Calculated properties

formula, symmetry, method, remark, volume [Å³ per atom], lab value
LaYBC2, I4mm, PET-OMat-S (machine-learned potential), -, 15.9, -
TiVRu4Ni2, Cmmm, HSE, -, 12.7, -
PtPdGe2, Pmn21, PET-OMAD-S (machine-learned potential), -, 16.0, -
TaV8Mo, C2/m, r²SCAN, -, 14.0, -
CaVB4, P6/mmm, r²SCAN, -, 9.7, -
ordered Mg0.5Cd0.5S, Pmc2_1, r²SCAN+rVV10, -, 23.7, -
FeCo4Pd5PtCu, Pm, GGA-PBEsol, -, 12.9, -
ordered Cd0.5Hg0.5Se0.5Te0.5, Cm, Stillinger-Weber (force field), -, 30.9, -
L21 ZrNi2Ga, -, PET-OMat-S (machine-learned potential), -, 14.2, volume 14.21 Å³/atom (diffraction)
Y3Ag2Al, C2/m, r²SCAN, -, 23.9, -
SrAuP, Cmc21, SevenNet-l3i5 (machine-learned potential), -, 24.9, -
Ru2RhCo2Al5, Pm, GGA-PBEsol, -, 12.5, -
RbAgCl3, C2/c, SevenNet-l3i5 (machine-learned potential), doubtful: it relaxed to a cell whose proportions differ from the given one's by over 8%, 34.5, -
ordered Zn0.5Cd0.25Hg0.25Te0.5Se0.5, C2, SevenNet-0+D3(BJ) (machine-learned potential), -, 28.5, -
ordered Sr1.5Ca0.5GeS4, C2, PET-OMat-S (machine-learned potential), -, 27.6, -
ZrTiGeSi3, C2, LDA, -, 15.2, -
Ba3Au, R-3m, r²SCAN, -, 55.1, -
YSc2Ag3S6, P31m, SCAN+rVV10, -, 21.3, -
SrCaNI, R-3m, PET-OMat-S+D3(BJ) (machine-learned potential), -, 24.2, -
Y3Pd2, P4/mbm, MEAM (force field), -, 23.3, -
PdNi4S8, F-43m, GGA-PBEsol, -, 16.2, -
LaTeSe2O, P4/nmm, GGA-PBEsol, -, 23.1, -
Al2S3, C2/m, LDA, -, 18.4, -
In2Si2O7, Fd-3m, GGA-PBEsol, -, 9.6, "In2Si2O7 (C2/m): volume 11.89 Å³/atom (300 K, diffraction)"
NbMoW12Al2, C2/m, HSE, -, 15.7, -
Co2PdAl3, P4/mmm, GGA-PBEsol, -, 12.2, -
K2CdGeSe2S2, C2, PET-OMat-S (machine-learned potential), -, 27.6, -
Rb2TeAt6, I4/m, r²SCAN, -, 47.9, -
Hf2TaNi, P4/mmm, PET-OMat-S (machine-learned potential), -, 18.1, -
CuInSn, P4/nmm, GGA-PBEsol, -, 21.0, -
AgSn2Bi, P21/m, GGA-PBEsol, -, 25.0, -
NdN, Fm-3m, GGA-PBEsol, -, 15.4, volume 17.08 Å³/atom (diffraction)